Simulation summary

| Crystal | Symmetry | System | Theory | Result | experiment |
|---|---|---|---|---|---|
| KAlTe2 | I4/mcm | (101) surface, 10.7 Å film | HSE06@PBE | calculated smallest direct gap 2.737 eV | - |
| Al$_{2}$CO | P$\bar{6}$m2 | - | MACE-MPA-0 (machine-learned potential) | formation energy -1.3 eV per atom | - |
| WO$_{3}$ | P4/nmm | - | PBEsol | volume 14 Å³ per atom | volume = 13.83 Å³/atom (diffraction) |
| CdBe$_{3}$S$_{3}$Se(11$\bar{2}$0) | R3m | 5.4 Å film | r2SCAN | surface energy 0.3 J/m² | - |
| ordered Sn$_{0.375}$Si$_{0.625}$ | P1 | - | PBEsol | lattice constant a 4.087 Å; lattice constant b 7.166 Å; lattice constant c 7.209 Å | - |
| Hf$_{2}$AgLaO$_{6}$ | Pmn2$_{1}$ | - | PBE | lattice constant a 8.162 Å; lattice constant b 5.873 Å; lattice constant c 5.687 Å | - |
| CdZnMg$_{4}$O$_{6}$ | Cm | - | SevenNet-l3i5 (machine-learned potential) | shear modulus (Hill average) 39.52 GPa; Young's modulus (Hill average) 106.0 GPa; highest zone-centre vibration of the computed cell 555.3 cm⁻¹; energy of mixing from Mg5ZnO6 and ZnCd5O6 in the P31m structure 4.023 meV/atom; Poisson's ratio (Hill average) 0.341; longitudinal speed of sound in a polycrystal 6.432 km/s | - |
| Sn$_{2}$Ge$_{2}$C(010) | Cm | 3.9 Å film | PBE | ionization energy 4.5 eV | - |